Calculated properties

Crystal & Symmetry & System & Functional & Remark & Result & experiment \\
\hline
Si3Ge5 & Pm & - & rev-vdW-DF2 & doubtful: it includes the strain energy of another functional's geometry & heat of formation 0.04 eV atom⁻¹ & - \\
alpha-O$_{3}$W & P4/nmm, No. 129 & +0.75% strain applied along the [001] axis & PBEsol & without LO-TO splitting & highest optical phonon frequency at Γ 1036 1/cm & - \\
GeMnTe$_{4}$Tl$_{2}$ & I$\bar{4}$2m, No. 121 & - & PBEsol & - & lattice parameter along the a axis 8.285 Å; cell length c 6.776 Å; crystallographic density D$_{x}$ 7.474 g/cm3; mean nearest-neighbor separation 2.829 Å; shortest Mn–neighbor distance in the first coordination shell 2.696 Å; longest Mn bond length in the first coordination shell 2.696 Å & a = 8.399, c = 6.963 Å (175 K, diffraction) \\
Nb$_{2}$SSe$_{2}$Te & P3m1, No. 156 & - & r2SCAN+D3(BJ) & - & near-Fermi-level density of states (DOS, window half-width ≈ 0.2 eV) 0.971 states/eV per atom & - \\
NbCu5 & R-3c & - & MACE-MPA-0 (machine-learned potential) & - & bulk modulus B$_{0}$ 150 GPa & - \\
HfO$_{7}$SiY$_{2}$ & Cm, No. 8 & - & PBEsol & - & crystallographic density D$_{x}$ 5.201 g/cm3; mean nearest-neighbor separation 1.858 Å; lattice parameter along the a axis 6.785 Å; unit-cell parameter b 9.179 Å; cell length c 5.183 Å; angle between the a and c axes of the conventional cell 100.9 degrees & - \\
O$_{4}$ScTa & Cmc2$_{1}$, No. 36 & - & r²SCAN & doubtful: it includes the strain energy of another functional's geometry & heat of formation -3.36 eV atom⁻¹ & - \\
CFKO$_{3}$Sr & P$\bar{6}$m2, No. 187 & +0.75% strain applied along the [0001] axis & PBE & doubtful & hole eff. mass (directional harmonic avg.) 1.905 mₑ & - \\
O$_{2}$SnZn & P4mm, No. 99 & - & PBE+D3(BJ) & without LO-TO splitting & highest optical phonon frequency at Γ 515 1/cm & - \\
PbBr2 & - & sheet & HSE06@PBE & - & calculated minimum direct band gap 4.032 eV & - \\
Mn6SSe4Te & P3m1 & - & AM05 & doubtful: it includes the strain energy of another functional's geometry & heat of formation -0.10 eV atom⁻¹ & - \\
ordered In$_{0.5}$Ga$_{0.5}$N & P3m1, No. 156 & - & GW (G₀W₀@PBE) & - & calculated electronic band gap 0.92 eV & In0.5Ga0.5N (alloy, wurtzite, P63mc): band gap 1.75 eV (film, 295 K, optical absorption) \\
BrClLiNa & R3m, No. 160 & - & PBE+D3(BJ) & - & average high-frequency dielectric constant 2.902; directionally averaged long-wavelength refractive index 1.704; extraordinary minus ordinary refractive index -0.009 & - \\
ordered Cd$_{0.2}$Hg$_{0.8}$S & R3m, No. 160 & - & PET-MAD-S 1.6 (machine-learned potential) & - & Hill-averaged shear modulus G$_{H}$ 12.39 GPa; E$_{Hill}$ 34.58 GPa; elastic constant C$_{11}$ 73.34 GPa; elastic constant C$_{12}$ 50.42 GPa; elastic constant C$_{13}$ 41.41 GPa; elastic constant C$_{33}$ 83.30 GPa & - \\
Hg$_{4}$PbSe$_{5}$ & Imm2, No. 44 & - & MACE-MPA-0 (machine-learned potential) & without LO-TO splitting & highest optical phonon frequency at Γ 151 1/cm & - \\
ordered ZnSe$_{0.5}$Te$_{0.5}$ & P3m1, No. 156 & +4.5% shear, axes [11$\bar{2}$0] and [1$\bar{1}$00] & Stillinger-Weber (force field) & without LO-TO splitting & highest optical phonon frequency at Γ 315 1/cm & - \\